When GeFe2O4 (Fd-3m) at ambient pressure is measured, the ordered moment is 4.05 μB (for Fe, 1.8 K, neutron powder diffraction). Within DFT (r2SCAN), GeFe2O4 (space group Fd-3m) (at 6 GPa) is found to have a density of states within about 0.4 eV of the Fermi level of 0.374 states/eV per atom, a spin polarisation near the Fermi level of -99.20 % and a largest spin moment on one atom of 3.451 μB.

In the lab, unstrained FeMnAs (Cu2Sb type, P4/nmm) shows an ordered moment of 3.6 μB (for Mn, M(II) site, mainly Mn). Within DFT (PBE), FeMnAs (space group P42/nmc) (on the lattice of LiMnAs) is found to have a density of states within about 0.4 eV of the Fermi level of 0.678 states/eV per atom, a spin polarisation near the Fermi level of -59.27 % and a largest spin moment on one atom of 4.182 μB.

Within DFT (PBEsol), trigonal CrTiVN3 (space group P-3m1) is found to have a density of states within about 0.4 eV of the Fermi level of 0.629 states/eV per atom, a spin polarisation near the Fermi level of 3.09 % and a largest spin moment on one atom of 2.049 μB.

Within DFT (r2SCAN), monoclinic WMo3N2 (space group Cm) is found to have a density of states within about 0.4 eV of the Fermi level of 0.578 states/eV per atom.

Within r²SCAN+rVV10, trigonal As4SeS (space group P-3m1) is found to have a density of states within about 0.4 eV of the Fermi level of 0.369 states/eV per atom.

monoclinic NbZr5N6 (space group C2/m) was studied in DFT (PBE), where its density of states within about 0.4 eV of the Fermi level equals 0.358 states/eV per atom.

When MnSe2 (pyrite, Pa-3) is measured, the ordered moment is 5 μB (for Mn). cubic MnSe2 (space group Fd-3m) was studied in DFT (r2SCAN), where its density of states within about 0.4 eV of the Fermi level equals 0.239 states/eV per atom, its spin polarisation near the Fermi level equals 71.83 % and its largest spin moment on one atom equals 3.289 μB.

NbWTa2Se8 (space group P3m1) (at 6 GPa) was studied in DFT (r2SCAN) (remark: doubtful), where its density of states within about 0.4 eV of the Fermi level equals 0.498 states/eV per atom.